Computed values

1. chalcopyrite AgGaS2 [I-42d, tetragonal]: DFT (r2SCAN) static ε_r 9.0 [measured: static permittivity = 8.41 (average over crystal directions)]
2. AgCdVO4 [Pnma]: r²SCAN+rVV10 heat of formation -1.79 eV/atom
3. Hf6ON2 [P-31m]: the Boltzmann equation for a metal (r²SCAN, scaled by Ziman's formula, with PBEsol's spin-orbit correction) resistivity due to phonon scattering at 77 K, calculated with Ziman's formula 18.91 uOhm cm
4. BiScO4 [P2/c], (11-1) surface: DFT (r2SCAN) surface energy σ 1.18 J m⁻²
5. orthorhombic RbZnI3 [Cmc2_1, orthorhombic]: r²SCAN+rVV10 heat of formation -1.09 eV/atom
6. cubic MgAl2 [Fd-3m, cubic], spin-orbit: if heavy: linear response in r²SCAN electron-phonon mass enhancement parameter λ 0.42
7. monoclinic Ni7Ir3 [C2/m, monoclinic]: r²SCAN, at 300 K with vibrations V(300 K) from r2SCAN with phonon contributions 11.97 Å^3/atom
8. SrGaGeH [P3m1], (01-12) surface: r²SCAN+rVV10 (remark: may be polar) surface energy σ 1.05 J m⁻²
9. V2CuC [P63/mmc]: DFT (r2SCAN) heat of formation -0.26 eV/atom
10. Ag2In2TeS3 [C2]: HSE06 with spin-orbit coupling where it matters, averaged at 300 K, over all directions average effective mass of holes with the HSE06 hybrid functional 0.76 m_e
11. zinc-blende BeS [F-43m, cubic]: Boltzmann equation in r²SCAN off-diagonal share of the lattice thermal conductivity at room temperature from r2SCAN Boltzmann transport 0.50 %, anisotropy factor κ_lat(max)/κ_lat(min) at room temperature from the BTE with the r2SCAN meta-GGA 1.00, smallest principal value of the lattice thermal conductivity tensor at room temperature calculated with the r²SCAN functional 149.8 W m⁻¹ K⁻¹, mean relative phonon linewidth at room temperature (BTE, r2SCAN) 0.31 %, orientation-averaged phonon thermal conductivity at room temperature from r²SCAN Boltzmann transport calculations 149.78 W m⁻¹ K⁻¹
12. orthorhombic N3SO2F [P2_12_12_1, orthorhombic]: TASK excess of the minimum direct energy gap over E_g (DFT, TASK functional) 0.03 eV